Calculated properties

Task: estimate the PBE result for trigonal In2B5AlN8 [P3m1, no. 156] (under biaxial strain of -2% in the (0001) plane).
Answer: lattice parameter along the a axis 2.804 Å, unit-cell edge length c 19.80 Å, density ρ 5.207 g/cm³, ⟨d_NN⟩ 1.648 Å, shortest N–X distance (X in the first shell) 1.476 Å and longest N bond length in the first coordination shell 1.830 Å

Q: What does AM05 give for tetragonal ordered Sn0.5Ge2.5V2 [I-4, no. 82]?
A: The mean atomic volume is 17.9 Å³ per atom.

Q: What does PET-MAD-S 1.6+D3(BJ) (machine-learned potential) give for trigonal ordered In0.25Ga0.5Al0.25Se [P3m1, no. 156]?
A: The Hill-averaged shear modulus G_H is 19.68 GPa, the Young's modulus (Voigt–Reuss–Hill average) is 49.49 GPa, the single-crystal elastic constant C11 is 91.19 GPa, the single-crystal elastic constant C12 is 26.52 GPa, the single-crystal elastic constant C13 is 11.49 GPa and the single-crystal elastic constant C33 is 46.36 GPa.

Task: estimate the LDA+U result for tetragonal MgSnO2 [P4mm, no. 99].
Answer: electron effective mass 0.50 m₀

Q: What does LDA give for trigonal GaInAsBi [P3m1, no. 156] (under biaxial strain of -1% in the (11-20) plane)?
A: The mean atomic volume is 28.5 Å³ per atom.

Q: What does HSE06@PBE give for low quartz (silicon(IV) oxide)?
A: The calculated minimum direct band gap is 7.971 eV.
When SiO2 (P42/mnm) is measured, the optical gap is 8.75 eV (single crystal, 290 K, optical absorption threshold).

Task: estimate the PBEsol result for tetragonal YC2 [I4/mmm].
Answer: N(E) within ~0.2 eV of E_F 0.255 states/eV per atom and ⟨v_F⟩ 9.470 10⁵ m/s

Task: estimate the PBEsol result for trigonal ordered Mg0.75Hg0.25S0.25Te0.75 [P3m1, no. 156].
Answer: harmonic average of the effective mass of holes over crystal directions 0.205 m₀

Task: estimate the PBE result for tetragonal Pb4SnS5 [I4/mmm, no. 139].
Answer: calculated band gap 0.00 eV
As measured, Pb0.8Sn0.2S (alloy, Pnma) has a band gap of 1.22 eV (295 K, diffuse reflectance).

Task: estimate the optB88-vdW result for C14 SrMg2.
Answer: N(E) within ~0.4 eV of E_F 0.746 states/eV per atom

Q: What does GW (G₀W₀@PBE) give for zinc telluride (ZnTe) (+1.6% (001) biaxial strain, out-of-plane dimension fixed)?
A: The calculated minimum direct band gap is 2.043 eV.
When unstrained ZnTe (F-43m) is measured, the band gap is 2.26 eV (298 K).

Task: estimate the PBE+U result for Na2CaCo2F8 [R-3m].
Answer: heat of formation -2.88 eV/atom

Task: estimate the PBE result for trigonal ordered Hg0.5Cd0.5Se [P3m1, no. 156] (at a pressure of 3 GPa) (remark: without LO-TO splitting).
Answer: maximum zone-center phonon frequency (no LO-TO splitting) 188 cm-1

Task: estimate the PET-OMat-S (machine-learned potential) result for rhombohedral Mo6NiS8 [R-3, no. 148].
Answer: mean atomic volume 17.8 Å³ per atom

Task: estimate the BLYP result for HfW2TiO8 [P2/m].
Answer: net magnetic moment μ 0.05 μB/atom

Task: estimate the PBE+D4 result for MgO [P63mc].
Answer: calculated minimum direct band gap 3.453 eV
In the lab, MgO (rock-salt, Fm-3m) shows a band gap of 7.8 eV (approximate).

Q: What does PBE give for orthorhombic WHfO4 [Cmmm, no. 65] (under biaxial strain of -2.4% in the (001) plane)?
A: The longest W bond length in the first coordination shell is 2.063 Å and the out-of-plane strain normal to (001) is 2.868 %.

Q: What does LDA give for trigonal ScGe2SbTe5 [P3m1, no. 156] (remark: doubtful: the gap is so narrow that the bands may be inverted)?
A: The harmonic average of the effective mass of holes over crystal directions is 0.075 m₀.

Task: estimate the HSE06 result for monoclinic ordered InP0.875As0.125 [Cm, no. 8].
Answer: calculated band gap 1.26 eV

Q: What does vdW-DF-cx give for C15 HfNi2?
A: The N(E) within ~0.2 eV of E_F is 0.645 states/eV per atom.

Task: estimate the SevenNet-0 (machine-learned potential) result for ZrMoN2 [P-3m1].
Answer: single-crystal elastic constant C44 88.13 GPa

Task: estimate the SevenNet-l3i5 (machine-learned potential) result for a sheet of In2Se3.
Answer: heat of formation -0.49 eV/atom

Q: What does PET-OMat-S (machine-learned potential) give for monoclinic HfZr5N6 [P2/m, no. 10] (under biaxial strain of +2.4% in the (001) plane)?
A: The mean atomic volume is 12.4 Å³ per atom.

Task: estimate the PBE+D3(BJ) result for orthorhombic AlB7N8 [Pmm2, no. 25] (at a pressure of 2 GPa).
Answer: electron effective mass 0.55 m₀